Task: estimate the DFT-PBEsol result for MgZnSe2 in R3m.
Answer: C13 36.22 GPa, C33 96.76 GPa, C44 15.88 GPa, Poisson's ratio (Voigt–Reuss–Hill average) 0.340, aggregate compressional wave velocity V_P 4.384 km/s and shear sound speed (polycrystalline) 2.157 km/s

Q: What does rev-vdW-DF2 give for Ta5VPd4 in Cmmm?
A: The DOS near E_F (about ±0.4 eV) is 0.781 states/eV per atom.

Task: estimate the PBEsol+D3 result for CaAsH in P2_1/m.
Answer: ΔH_f -0.83 eV/atom

Q: What does MACE-MPA-0+D3(BJ) (machine-learned potential) give for BeCd2S3 in P-3m1?
A: The atomic volume is 17.2 Å^3/atom.

Q: What does optB88-vdW give for CaLa2GeO in P4/mmm?
A: The DOS near E_F (about ±0.2 eV) is 0.871 states/eV per atom.

In experiments on GeS2 (phase not stated), the band gap is 3.4 eV.
Task: estimate the DD-RSH-CAM result for GeS2 in I-42d.
Answer: calculated energy band gap 4.22 eV

Experiment gives KAuO2 (Pmmm) a density of 7.06 g/cm³ (X-ray powder diffraction).
Q: What does hybrid DFT (HSE06) give for KAuO2 in Cmcm?
A: The mass density is 5.640 g/cc, the average nearest-neighbor distance is 2.165 Å, the cell length a is 4.407 Å, the b-axis lattice constant is 12.00 Å, the unit cell dimension c is 5.971 Å and the average distance from the K site to its 6 nearest neighbors is 2.818 Å.

Q: What does DFT (r2SCAN) give for Si2CGe in P3m1 (+0.8% (0001) biaxial strain)?
A: The product of resistivity and electron mean free path along the c direction is 65.69 10⁻¹⁶ Ω m², the strain energy is 1.313 meV atom⁻¹ and the half-trace of the in-plane stress tensor (compression negative) is 1.806 GPa.

As measured, SiS2 (Ibam) has a formation enthalpy of -0.8658 eV/atom (298 K).
Q: What does DFT (LDA) give for HP3-SiS2 (remark: doubtful: it includes the strain energy of another functional's geometry)?
A: The ΔH_f is -0.73 eV/atom.

Task: estimate the PET-OMAD-S (machine-learned potential) result for ZrAl2Ga in I4/mmm (remark: without LO-TO splitting).
Answer: highest optical phonon frequency at Γ 299 1/cm

Q: What does hybrid DFT (HSE06) give for RbIF2 in P6_3/mmc (in the unit cell of CsIF2)?
A: The average nearest-neighbor distance is 2.344 Å and the average distance from the Rb site to its 6 nearest neighbors is 3.074 Å.

Q: What does DFT-PBEsol give for Cs3AuCl2 in I4/mmm?
A: The conduction-band effective mass is 0.43 m_0.

Q: What does DFT (r2SCAN) give for ilmenite-type CaPbO3?
A: The ΔH_f is -1.97 eV/atom.

Q: What does GFN1-xTB (tight binding) give for B2NP in I-42d (uniaxially strained by +2% along [100])?
A: The atomic volume is 8.8 Å^3/atom.

Task: estimate the CHGNet 0.3.0 (machine-learned potential) result for Pt8NiPd in P4/m (-1.6% (001) biaxial strain).
Answer: atomic volume 15.2 Å^3/atom

Task: estimate the hybrid DFT (HSE06) result for thortveitite-type Sc2Ge2O7 in C2/m (+3% (100) biaxial strain).
Answer: calculated minimum direct band gap 6.104 eV

Task: estimate the LAK result for Ta3Ru in Pm-3n.
Answer: DOS near E_F (about ±0.2 eV) 0.613 states/eV per atom

Q: What does HSE06+D3(BJ) give for laitakarite (Bi4Se2S) (pressurized to 3 GPa)?
A: The minimum optical phonon frequency ω_min at the Γ point (imaginary modes negative) is 36.80 1/cm.

Task: estimate the DFT (r2SCAN) result for Zr2Se in P-3m1 (in the unit cell of Zr2S).
Answer: minimum optical phonon frequency ω_min at the Γ point (imaginary modes negative) 152.2 1/cm

Q: What does DFT (r2SCAN) give for TaVSn in Imma?
A: The intrinsic resistivity at 300 K is 55.2 uOhm cm.

Q: What does vdW-DF-cx give for TaIrGe in P-6m2 (in the unit cell of HfIrGe)?
A: The DOS near E_F (about ±0.2 eV) is 0.272 states/eV per atom and the mean magnitude of the group velocity on the Fermi surface is 4.179 10⁵ m/s.

Task: estimate the optB88-vdW result for CoNiB2 in Amm2 (at 8 GPa).
Answer: atomic volume 7.7 Å^3/atom

Task: estimate the DFT (r2SCAN) result for CsRbLi2HfSe4 in P2.
Answer: atomic volume 31.2 Å^3/atom

Q: What does hybrid DFT (HSE06) give for CaIrRhO6 in P312 (remark: doubtful; without LO-TO splitting)?
A: The highest optical phonon frequency at Γ is 810 1/cm.

Q: What does PBEsol+SOC give for Cr3Fe3Ir2N2 in Fmmm (remark: doubtful)?
A: The magnetic moment per atom is 0.28 Bohr magnetons per atom.

Experimentally, KCoO2 (P4/nmm) has a volume of 14.36 Å³/atom (diffraction).
Task: estimate the DFT-PBEsol result for KCoO2 in P4/nmm (remark: not the ground state).
Answer: atomic volume 14.2 Å^3/atom

Q: What does GLLB-SC give for MgPb2I6 in C2/m (uniaxially strained by +1.5% along [010])?
A: The calculated minimum direct band gap is 4.198 eV.

Q: What does SevenNet-0 (machine-learned potential) give for YScInAl in P4mm?
A: The C44 is 20.97 GPa and the Poisson's ratio (Voigt–Reuss–Hill average) is 0.430.

Task: estimate the DFT (r2SCAN) result for Cs2ZnCl2Br2 in I4/mmm (on the lattice of Cs2CdCl2Br2).
Answer: calculated energy band gap 3.47 eV

Task: estimate the PET-OMat-S (machine-learned potential) result for Ti3Sn in Pm-3m.
Answer: minimum optical phonon frequency ω_min at the Γ point (imaginary modes negative) 141.4 1/cm

Task: estimate the hybrid DFT (HSE06) result for ZrTa2TiSi2 in Cm.
Answer: DOS near E_F (about ±0.2 eV) 0.469 states/eV per atom

Task: estimate the mBJ result for GaAsO4 in I-4.
Answer: conduction-band effective mass 0.71 m_0